rVV10 gives C9H9NO2 in P-1 (-1.2% equibiaxial strain in (001)) a volume of 8.6 Å³ per atom. As measured, unstrained C9H9NO2 (P-1) has a volume of 9.20 Å³/atom (150 K, diffraction).
DFT (PBEsol) predicts that CuInTe2 in R3m has a volume of 29.5 Å³ per atom. Measurements on CuInTe2 (I-42d) find a volume of 29.33 Å³/atom (diffraction).
optPBE-vdW gives SnAl2ZnN4 in I-42m a volume of 12.2 Å³ per atom.
MACE-MPA-0+D3(BJ) (machine-learned potential) predicts that Hg2Mg3SeTe4 in R3m (+1% equibiaxial strain in (0001)) has a volume of 33.1 Å³ per atom.